At the r2SCAN level, pyrochlore scandium disilicate (-1% biaxial strain in the (111) plane) shows a unit-cell parameter a of 9.249 Å, a density of 4.334 g/cm³, a nearest-neighbor distance averaged over all atoms of 1.831 Å, a shortest O nearest-neighbour distance of 1.762 Å, a longest O bond length in the first coordination shell of 2.010 Å and a lattice strain Δd/d_0 of the (111) planes of 0.776 %. In experiments on unstrained Sc2Si2O7 (Fd-3m), a = 9.287 Å (powder, X-ray diffraction). In experiments on unstrained Sc2Si2O7 (pyrochlore, Fd-3m), the density is 4.28 g/cm³.

According to r2SCAN+SOC, TiW5Sb2 (P-4m2, no. 115) has a volume per atom of 16.6 Å^3/atom.

At the PBEsol level, SnHfSi2O8 (Cmm2, no. 35) shows a lowest optical phonon frequency at Γ (imaginary shown as negative) of 78.14 cm^-1, an average ε_∞ of 4.260, an average κ_L at 300 K of 8.100 W/m-K, an average κ_L at 300 K (isotopically pure) of 8.156 W/m-K and a direction-averaged n(0) of 2.064.

According to r2SCAN+rVV10+SOC, Mg5ZnS3Se3 (R3, no. 146) has a calculated smallest valence-to-conduction band gap at the same k-point of 3.034 eV.

According to PBEsol, Rb2LaBiS4 (P2/m, no. 10) has an orientationally averaged effective hole mass (harmonic average) of 0.647 mₑ, a Voigt–Reuss–Hill shear modulus of 22.91 GPa, a Hill Young's modulus E_H of 57.97 GPa, a maximum zone-centre vibrational frequency of the computational cell of 253.0 cm^-1, a Hill-averaged Poisson ratio of 0.265 and a polycrystalline P-wave velocity of 3.925 km/s.

At the PBEsol level, NaLiZrSe3 (C2/m) (+0.8% biaxial strain in the (001) plane) shows a lowest optical phonon frequency at Γ (imaginary shown as negative) of 56.92 cm^-1.

At the WC level, Hf2Ti2N4SO (Amm2) (remark: doubtful) shows a conduction-band effective mass of 0.30 mₑ.

According to PBEsol, In2GaAl3N6 (P3m1, no. 156) (remark: doubtful) has an average ε_∞ of 6.108, an average κ_L at 300 K of 66.07 W/m-K, a κ_L perpendicular to c at 300 K of 86.57 W/m-K, a c-axis phonon thermal conductivity κ_ph at T = 300 K of 25.08 W/m-K, an average κ_L at 300 K (isotopically pure) of 68.41 W/m-K and a direction-averaged n(0) of 2.471.

At the MACE-MPA-0 (machine-learned potential) level, MnVCo6Ga4 (C2/m, no. 12) shows a B_0 of 178 GPa.

At the r2SCAN level, MgV2S6 (C2/m, no. 12) (+1.5% biaxial strain in the (001) plane) shows a ΔE vs. the undeformed cell of 1.955 meV/atom and a mean in-plane normal stress in the tension-positive convention of 0.889 GPa.

At the optB88-vdW level, BaSrBiI (R3m, no. 160) shows a lowest optical phonon frequency at Γ (imaginary shown as negative) of 50.15 cm^-1.

At the HSE06 level, RbK3Ag4Se4 (I4mm, no. 107) shows a density of 4.857 g/cm³, a nearest-neighbor distance averaged over all atoms of 2.997 Å, a unit-cell parameter a of 6.465 Å, a c of 15.54 Å, an average distance d_avg from K to the 9 nearest atoms of 3.426 Å and an average distance d_avg from Rb to the 9 nearest atoms of 3.479 Å.